compound  symmetry  system  functional  computed band gap [eV]  experimental value
BaCuSeF  P4/nmm  (100) surface, 4.2 Å film  r²SCAN  1.28  BaCuSeF (P4/nmm): band gap 3.0 eV (298 K, bulk sample, undoped)
Au$_2$AgZn$_4$(10$\bar{1}$1) slab  R$\bar{3}$m, No. 166  3.7-Å-thick slab  r²SCAN  0.00  -
Y2Te3  Fddd  (001) surface, 12.9 Å film  r²SCAN  1.44  -
Sn$_2$HgBi$_2$(100) slab  P4/mbm, No. 127  12.9-Å-thick slab  HSEsol+SOC  0.00  -
LiMg$_2$ScTe$_4$  Fmm2, No. 42  -  HSE  3.05  -
LiBaSb  P4/nmm, No. 129  -  HSE  0.75  -
SnSi$_2$Ge$_3$(100) slab  C2/m, No. 12  slab thickness 17.2 Å, H-passivated  HSEsol  1.09  -
Ni$_3$CuAl$_2$  Cmmm, No. 65  -  HSE  0.00  -
FePt$_2$Ni$_8$  -  (100)-cut slab, ca. 12 Å thick, in the ordered crystal's own setting, outermost Pt sites occupied by Pd  HSE  0.00  -
Hf$_2$TiMoN$_2$(010) slab  Amm2, No. 38  3.7-Å-thick slab  HSE  0.00  -
K$_4$InBr$_5$(001) slab  I4/m, No. 87  6.5-Å-thick slab  HISS  4.85  -
RuCo$_2$Ni$_3$Al$_6$  Pmm2, No. 25  -  HSE  0.00  -
ZrSe2  P-6m2  sheet, 5 layers  rev-vdW-DF2  0.00  ZrSe2 (P-3m1): band gap 1.1 eV (film, doped, 1 layer, 300 K, ARPES)
La$_6$AgGa(100) slab  I4/mmm, No. 139  13.3-Å-thick slab  HSE  0.00  -
Ta4W  -  (100) film, about 7 Å thick ({210} on the underlying cubic axes), with Mo for the outermost Ta  rMS-RPBEl  0.00  -
Sc$_2$RuAl$_3$  P6$_3$/mmc, No. 194  -  GGA-PBEsol  0.00  -